triclinic Ge2B2O7 (P-1) by r²SCAN -> calculated Eg^dir 4.25 eV
SrLa7Ni4Se8S8 (Cm) by GGA-PBEsol -> cell volume per atom 21.4 Å^3/atom
monoclinic Tl2CoMnO6 (P21/c), start: HSE06 by spin-polarised G0W0 from HSE06 -> separation between the conduction band edge and the lowest unoccupied d level in G₀W₀ starting from HSE06 1.27 eV
monoclinic AlSbO4 (P2/c), wavelength: 193, thickness: 2000, diameter: 80, bias: 5, gap: HSE06, bands: semilocal by HSE06, with r²SCAN's spin-orbit correction -> calculated absorber energy bandgap (Eg) in the photodiode 4.18 eV
orthorhombic AcZn2 (Imma) by r²SCAN -> bulk modulus B 45 GPa
Ag2V2Te3 (P63/mmc) by r²SCAN -> magnetic moment 0.00 μB per atom
monoclinic Mo2SiSe2S4 (P21/m) by r²SCAN+rVV10 -> D_calc 4.90 g cm⁻³, ΔE vs. competing phases 34 meV/atom, atomisation energy per atom 4.64 eV atom⁻¹
trigonal ScZr2C3 (P-3m1) by phonons alone in r²SCAN, at 300 K -> electron λ_mfp (300 K, r2SCAN) 13.3 nm
ScVC2 (R-3m) by r²SCAN -> enthalpy of formation -0.57 eV atom⁻¹
monoclinic Li2Ba4SrGa2P4H2S2(100) surface (P21/c) by r²SCAN -> surface formation energy 0.28 J/m²
TaVC (P3m1) by r²SCAN -> rigidity modulus 125 GPa, Young's modulus E 322 GPa
trigonal PdTe5 (P-3m1) by r²SCAN+rVV10 -> magnetic moment 0.00 μB per atom
tetragonal Zn7Mn9S16 (P-4) by r²SCAN -> magnetic moment 0.16 μB per atom
NaGa3N3H (P3m1), temperature: 300 by r²SCAN -> phonon thermal conductivity κph in the direction where it is highest, from the Boltzmann equation with r2SCAN at room temperature 45.06 W/(m·K), directionally averaged lattice thermal conductivity κl at room temperature for a monoisotopic composition (Peierls–Boltzmann equation, r2SCAN) 32.53 W/(m·K), relative weight of four-phonon processes in the scattering of heat-conducting phonons at room temperature (r2SCAN Boltzmann transport) 9.6 %, mean free path above which phonons carry half of the heat at room temperature (Boltzmann transport, r²SCAN) 57.2 nm, κ_lat along the a axis at room temperature from the phonon Boltzmann equation in r2SCAN 45.06 W/(m·K), BTE-calculated b-direction phonon thermal conductivity κph at room temperature in r2SCAN 45.06 W/(m·K)
ZnBeGeSiN4 (I-4) by r²SCAN -> rigidity modulus 139 GPa, Young's modulus E 341 GPa
HfO2 (Pa-3) by r²SCAN -> cell volume per atom 11.4 Å^3/atom; vs experiment: HfO2 (P21/c): volume = 11.53 Å³/atom (diffraction)
rhombohedral HfSBr (R3m) by r²SCAN+rVV10 -> reflectivity difference ΔR between polarisations at λ = 633 nm 7 points
rhombohedral InSnF6 (R-3) by r²SCAN -> rigidity modulus 16 GPa, Young's modulus E 29 GPa
tetragonal Ti5SiSb2(101) surface (I4/mcm) by r²SCAN -> work function φ 3.81 eV
rhombohedral LiLuTi2O6 (R3) by r²SCAN -> calculated VBM–CBM gap 4.03 eV
rhombohedral SiSF8 (R3) by HSE06 -> calculated VBM–CBM gap 7.12 eV
orthorhombic Sr2LaO3(001) surface (Immm) by r²SCAN -> work function φ 2.95 eV
monoclinic HgZn2Se3 (Cc) by r²SCAN -> enthalpy of formation -0.64 eV atom⁻¹
GeOS (I212121) by HSE06 -> calculated Eg^dir 4.21 eV
HgIn2Se4 (I-4) by r²SCAN+rVV10 -> cell volume per atom 28.6 Å^3/atom; vs experiment: volume = 28.00 Å³/atom (diffraction)
orthorhombic KTlGa2Te3 (Cmcm), temperature: 300 by Boltzmann equation in PET-MAD, on a structure that the potential relaxed and DFT didn't -> relative coherence contribution to the lattice thermal conductivity at room temperature (BTE, machine-learned potential) 26.77 %, Γ_4ph/Γ_total of heat-carrying modes (300 K, BTE, ML potential) 11.9 %, phonon MFP at 50% of cumulative κL at room temperature from the Boltzmann transport equation with an MLIP 11.1 nm, phonon thermal conductivity along a at room temperature from the BTE with MLIP force constants 0.47 W/(m·K), κph,b (300 K, MLIP + BTE) 0.53 W/(m·K), c-axis κ_lat at room temperature from Boltzmann transport with a machine-learned force field 0.52 W/(m·K)
orthorhombic ScNi2Cu2Zn (Cmmm) by GGA-PBEsol -> bulk modulus B 147 GPa
orthorhombic AgCdGaTeSe2 (C2221) by r²SCAN -> magnetic moment 0.00 μB per atom
cubic PtSiS (P213) by G0W0 with spin-orbit coupling -> calculated VBM–CBM gap 1.94 eV
rhombohedral LiMgBr3 (R-3) by r²SCAN+rVV10 -> D_calc 3.75 g cm⁻³, ΔE vs. competing phases 23 meV/atom, atomisation energy per atom 3.28 eV atom⁻¹
trigonal Ta2VMn3 (P-3m1) by r²SCAN -> D_calc 11.98 g cm⁻³, ΔE vs. competing phases 73 meV/atom, atomisation energy per atom 5.13 eV atom⁻¹, electronic DOS g(EF) 0.24 per eV per atom
tetragonal Ba5PdHf4O14(130) surface (P4/m) by r²SCAN+rVV10 -> surface formation energy 1.54 J/m²